crystal, space group, theory, result, observed
C2H12F5N6Sb, C2/m, r2SCAN+rVV10 shifted to the HSE06 gap, static index of refraction (electronic only) 1.55; high-frequency dielectric constant 2.39; index of refraction n for 589 nm light 1.56; zero-frequency electronic birefringence Δn(0) 0.100; birefringence at 589 nm 0.106; Abbe number V_d 44, -
SbSe2, "C2/m, No. 12", r2SCAN+rVV10, electron mass in a direction 6° away from the perpendicular to the b–c plane 0.17 m₀; electron effective mass along b 0.37 m₀; electron m* at 6° relative to the c axis 0.75 m₀, -
phase II CsNO3, -, DFT-r2SCAN, average volume per atom 17.6 Å^3/atom, volume 17.70 Å³/atom (diffraction)
Ba2ZnGe, P21/m, DFT-r2SCAN, occupation n_5p per Ba atom 6.0; occupied Ba 5p band centre relative to E_F -14.24 eV; occupation n_3d per Zn atom 10; occupied Zn 3d band centre relative to E_F -7.35 eV; occupation n_4s per Ge atom 1.8; occupied Ge 4s band centre relative to E_F -7.81 eV, -